First-principles data

r2SCAN run on BaPd2Al [Pmmn] finished: resistivity at 300 K = 16 μΩ cm
LDA run on Y3FeZn2 [P4/mmm] (remark: doubtful: it includes the strain energy of another functional's geometry) finished: formation energy = -0.2 eV/atom
PET-MAD-S 1.6 (machine-learned potential) run on Ba2Sb [I4/mmm] finished: formation energy = -1.1 eV/atom
r2SCAN run on Hf2InC MAX phase [P63/mmc], at 4 GPa finished: resistivity from phonons at 300 K (in the basal plane) = 8.705 μΩ cm, resistivity from phonons at 300 K (along c) = 42.30 μΩ cm, electron-phonon coupling constant λ = 0.170, electrons' mean free path at 300 K = 16.65 nm [experimental value: Hf2InC (P63/mmc) at ambient pressure: resistivity 20 μΩ cm (polycrystal, 295 K), resistivity 19 μΩ cm (300 K)]
HSE06 run on InGaBP3 [P63mc] finished: electron effective mass = 0.24 m_e
PBEsol run on KAgSiF6 [P312] finished: electron effective mass = 0.68 m_e
r2SCAN+D3(BJ) run on CuAuC8N6 [Cm] (remark: doubtful: it relaxed to a cell whose proportions differ from the given one's by over 8%) finished: volume = 14 Å³/atom
PBEsol run on ordered W2Si0.25Ge0.75 [P422] finished: volume = 15 Å³/atom
r2SCAN+rVV10 run on WC-type TaN finished: volume = 11 Å³/atom [experimental value: volume 10.78 Å³/atom (diffraction)]
r2SCAN run on PtSeTe [P-3m1], -2.25% uniaxial strain along [1-100] finished: density of states within about 0.2 eV of the Fermi level = 0.353 states/eV per atom
PBEsol+D4 run on double perovskite Cs2NaInCl6 finished: volume = 28 Å³/atom
MACE-MPA-0 (machine-learned potential) run on Cr2MoCo [Fm-3m] finished: formation energy = 0.2 eV/atom
PBEsol+DMFT run on Y2Rh3Zn [R-3m] finished: largest lasting moment of a d shell in the paramagnet = 0.045 μB, largest instantaneous moment of a d shell = 1.174 μB, mass enhancement of the quasiparticles = 1.089
r2SCAN run on ScTiRh [P4/nmm] finished: resistivity times mean free path, ρλ (along c) = 25.42 10⁻¹⁶ Ω m²
HISS+SOC run on In3Te4 [R-3m], -0.75% uniaxial strain along [1-100] finished: density of states within about 0.2 eV of the Fermi level = 0.173 states/eV per atom
PBEsol run on MgSc2SnN4 [I-42m] finished: elastic constant C13 = 118.6 GPa, elastic constant C33 = 169.2 GPa, elastic constant C44 = 67.98 GPa, Poisson's ratio (Hill average) = 0.346, longitudinal speed of sound in a polycrystal = 6.809 km/s, transverse speed of sound in a polycrystal = 3.306 km/s
PBEsol run on La2Al2Se3S [Cm] (remark: doubtful) finished: static dielectric constant = 21
PBEsol+D3 run on Cu2SiS3 [Imm2] finished: lowest optical phonon at the zone centre (negative if imaginary) = 69.03 cm⁻¹
PET-OMAD-S (machine-learned potential) run on CaIn2O4 [Cmcm] finished: lowest optical phonon at the zone centre (negative if imaginary) = 48.61 cm⁻¹, mean lattice thermal conductivity at 300 K = 5.035 W/(m K), mean lattice thermal conductivity at 300 K with a single isotope of each element = 5.047 W/(m K)
optPBE-vdW run on FeMnO3 [R-3] finished: calculated band gap = 0.0 eV
HSE06 run on ZnIn2S2Se2 [P1], at 2 GPa finished: calculated band gap = 2.2 eV
PET-OMat-S (machine-learned potential) run on wurtzite ZnSe finished: volume = 24 Å³/atom [experimental value: volume 22.39 Å³/atom (diffraction)]
HSE06 run on CuV2O6 [P-1], -0.5% uniaxial strain along [001] (remark: without LO-TO splitting) finished: highest zone-center phonon = 1040 cm-1
PBEsol run on WRh2Al [P4/mmm] (remark: without LO-TO splitting) finished: highest zone-center phonon = 345 cm-1
PBEsol run on EuScZn4 [Pmmm] finished: longitudinal speed of sound in a polycrystal = 3.993 km/s, transverse speed of sound in a polycrystal = 2.266 km/s, elastic Debye temperature = 284.4 K
Stillinger-Weber (force field) run on HgZnSSe [R3m] finished: shear modulus (Hill average) = 28.27 GPa, Young's modulus (Hill average) = 74.82 GPa, elastic constant C11 = 110.9 GPa, elastic constant C12 = 51.21 GPa, elastic constant C13 = 48.57 GPa, elastic constant C33 = 117.1 GPa
PBEsol run on HfSnO4 [C2/c], -0.75% biaxial strain in the (100) plane finished: static dielectric constant = 23
PBEsol run on MgSnPSb [I212121] finished: bulk modulus = 46 GPa
DD-r2SCANH run on SrAl4O7 [C2/c], -1% uniaxial strain along [010] finished: calculated smallest direct gap = 7.814 eV [experimental value: SrAl4O7 (C2/c): optical gap 5.11 eV (powder, doped with 15% Dy3+, combustion synthesis, UV absorption)]
r2SCAN run on Sn3Sb2 [P-3m1] finished: formation energy = 0.2 eV/atom
r2SCAN run on In3Ga2AlAs6 [C222] finished: volume = 26 Å³/atom
r2SCAN run on HfTi2GaB [P4/mmm] finished: volume = 16 Å³/atom